First-principles data

Within DFT (r2SCAN), NASICON sodium titanium phosphate is found to have an αe of 9.63, a Frohlich coupling strength for holes of 3.78, a binding energy of the hole polaron of 362 meV, a hole polaron effective mass of 5.2 m0 and an average ħω_LO of 91 meV.
Within DFT (r2SCAN), h-Al2Ti is found to have an E_form of -0.5 eV/atom.
Within DFT (r2SCAN), Ag3SiF7 [Cm] is found to have an electronic dielectric constant of 2.83, an ionic contribution to the dielectric constant of 6.92, a refractive index of 1.68, a double refraction of 0.092, a sub-bandgap reflectance of 0.065 and an electronic polarizability of 12.9 Å³ per formula unit.
Within DFT (r2SCAN), Ba2PtCu [R3m] is found to have an unscreened plasma frequency of 3.3 eV, a Fermi-surface rms of the electron group velocity of 0.39 ×10⁶ m/s, a logarithmic average phonon frequency ω_log of 7.8 meV, a ħω̄_2 of 9.8 meV, a λ⟨(ħω)²⟩ of 33 meV² and an energy below which phonons contribute 50% of the EPC constant λ of 7.9 meV.
Within DFT (r2SCAN), Ca2RhSbO6 [P21/c] (at 600 K) is found to have an upper cut-off frequency enclosing 50% of the integrated spectral thermal conductivity κ(ω) of 83 cm-1 and an upper cut-off frequency enclosing 90% of the integrated spectral thermal conductivity κ(ω) of 302 cm-1.
Within r²SCAN+U, WTaCa2O6 [R3] is found to have a vibrational Helmholtz free energy at 50 K of 61 meV per atom, a vibrational Helmholtz free energy at 100 K of 59 meV per atom, a vibrational Helmholtz free energy at 200 K of 48 meV per atom, a vibrational Helmholtz free energy at 298 K of 30 meV per atom, a vibrational Helmholtz free energy at 600 K of -64 meV per atom and a vibrational Helmholtz free energy at 1000 K of -244 meV per atom.
As measured, GeO2 (Pbcn) has a bulk modulus of 256 GPa (powder, diamond-anvil X-ray diffraction). Within DFT (r2SCAN), α-PbO2-type GeO2 [Pbcn] is found to have a dω_max/dP of 4.8 cm-1/GPa, a mode Grüneisen parameter γ(ω_max) of 1.55, a min. Grüneisen γ (modes ≥ 50 cm-1) of -0.07 and a B of 262 GPa.
InCuPt2 [P4/mmm] was studied in PBEsol + SOC, where its electron–phonon mass-enhancement parameter λ equals 0.15, its partial λ of the lowest three phonon branches relative to λ_tot equals 48 %, its superconducting transition temperature equals 0.00 K, its superconducting Tc from anisotropic theory equals 0.00 K, its electronic heat capacity coefficient renormalised by electron-phonon coupling equals 2.9 mJ/(K² mol of formula units) and its total DOS at the Fermi level (both spins) equals 0.27 per eV per atom.
Sr5V3O12(O2) [P63/m] (at 300 K) was studied in DFT (r2SCAN), where its κph equals 1.1 W/(m K), its monoisotopic lattice thermal conductivity equals 1.1 W/(m K), its lattice thermal conductivity κL for 100 nm grains equals 1.0 W/(m K), its phonon thermal diffusivity Dph equals 0.52 mm²/s, its heat capacity at constant volume (Cv) equals 2.18 MJ/(m³ K) and its specific-heat-weighted anharmonic phonon linewidth in percent of frequency equals 7.7.
IrAsTe [P213] was studied in DFT (r2SCAN) (remark: signs depend on the cell's orientation), where its ionic contribution to the electro-optic coefficient r41 equals 0.04 pm/V.
The inner-shell 2p3/2 electrons of Ca atoms in Co2CaTlCl8 [P-1] was studied in r²SCAN+U, where its BE relative to the VBM equals 346.89 eV.
Within r²SCAN+rVV10 and r²SCAN, Ga2SiTe [I-42d] is found to have a Frohlich coupling strength for holes of 0.168, a binding energy of the hole polaron of 4.1 meV, a hole polaron effective mass of 0.27 m0 and an average ħω_LO of 24 meV.
LaCuTe2 [P21/c] (at 300 K) was studied in r²SCAN+rVV10, where its intragrain lattice thermal conductivity along a for a grain size of 100 nm equals 0.83 W/(m K), its lattice contribution to the thermal conductivity along b within one grain of size 100 nm equals 1.4 W/(m K) and its κL ∥ c (within one 100 nm grain) equals 0.98 W/(m K).
Electrons as charge carriers in Zn5Se4S [R3m] was studied in r²SCAN + SOC, where its thermopower at 300 K for a doping level of 1e+18 cm⁻³ equals -248 μV/K, its thermopower at 300 K for a doping level of 1e+19 cm⁻³ equals -90 μV/K and its thermopower at 300 K for a doping level of 1e+20 cm⁻³ equals -24 μV/K.
P-type carriers in CaLiSb [Pnma] was studied in r²SCAN + SOC (remark: The undoped crystal's own electrons and holes change the coefficient by 10 μV/K or more up to 10¹⁸ per cm³ at 900 K, and the second set's often at heavier doping and lower temperature too. Those values hang on the gap, and on giving electrons and holes the same relaxation time. r2SCAN usually makes a gap too narrow. HSE06 gives these bands a gap of 1.06 eV), where its thermopower at 600 K for a doping level of 1e+18 cm⁻³ equals 453 μV/K, its thermopower at 600 K for a doping level of 1e+19 cm⁻³ equals 264 μV/K and its thermopower at 600 K for a doping level of 1e+20 cm⁻³ equals 121 μV/K.
Within DFT (r2SCAN), IrLa2NaO6 [P2_1/c] is found to have a vibrational Helmholtz free energy at 50 K of 57 meV per atom, a vibrational Helmholtz free energy at 100 K of 55 meV per atom, a vibrational Helmholtz free energy at 200 K of 43 meV per atom, a vibrational Helmholtz free energy at 298 K of 23 meV per atom, a vibrational Helmholtz free energy at 600 K of -75 meV per atom and a vibrational Helmholtz free energy at 1000 K of -262 meV per atom.
Within DFT (r2SCAN), LaHfNbO6 [P-31c] is found to have a vibrational Helmholtz free energy at 50 K of 63 meV per atom, a vibrational Helmholtz free energy at 100 K of 60 meV per atom, a vibrational Helmholtz free energy at 200 K of 49 meV per atom, a vibrational Helmholtz free energy at 298 K of 31 meV per atom, a vibrational Helmholtz free energy at 600 K of -63 meV per atom and a vibrational Helmholtz free energy at 1000 K of -243 meV per atom.
Within DFT (r2SCAN), ilmenite-type MgNaCl3 is found to have an average vibrational frequency of the sodium atoms of 155 cm-1, an average vibrational frequency of the magnesium atoms of 235 cm-1 and an average vibrational frequency of the chlorine atoms of 160 cm-1.
CeB4O8H2Cl [Cc] was studied in r²SCAN+U and HSE06, where its 44 component of the elastic stiffness tensor in Voigt notation equals 26.8 GPa, its 55 component of the elastic stiffness tensor in Voigt notation equals 25.1 GPa, its 66 component of the elastic stiffness tensor in Voigt notation equals 77.0 GPa, its 15 component of the elastic stiffness tensor in Voigt notation equals 4.2 GPa, its 25 component of the elastic stiffness tensor in Voigt notation equals 0.6 GPa and its 35 component of the elastic stiffness tensor in Voigt notation equals -2.6 GPa.
Within r²SCAN+rVV10, α-beryllium bromide (T = 300 K) is found to have an intragrain lattice thermal conductivity along a for a grain size of 100 nm of 0.57 W/(m K), a lattice contribution to the thermal conductivity along b within one grain of size 100 nm of 0.49 W/(m K) and a κL ∥ c (within one 100 nm grain) of 5.7 W/(m K).
TlInS2-III [P63/mmc] (at 300 K) was studied in DFT (r2SCAN), where its κ_lat (a axis) equals 1.5 W/(m K), its lattice contribution to the b-axis thermal conductivity equals 1.5 W/(m K) and its LTC along the c-axis equals 0.91 W/(m K).
Measurements on RhAsS (phase not stated) find a band gap of 1.2 eV. RhAsS [Pca21] was studied in DFT (r2SCAN), where its band gap energy Eg at T = 300 K (r2SCAN) equals 1.22 eV.
Within r²SCAN+rVV10, InCdSbTe [R3m] is found to have a Cd root mean square displacement (1D RMSD) at 0 K of 0.049 Å, an In root mean square displacement (1D RMSD) at 0 K of 0.044 Å, a Sb root mean square displacement (1D RMSD) at 0 K of 0.042 Å and a Te root mean square displacement (1D RMSD) at 0 K of 0.042 Å.
BiLa3O7 [Cmcm] was studied in DFT (r2SCAN), where its static k value equals 33.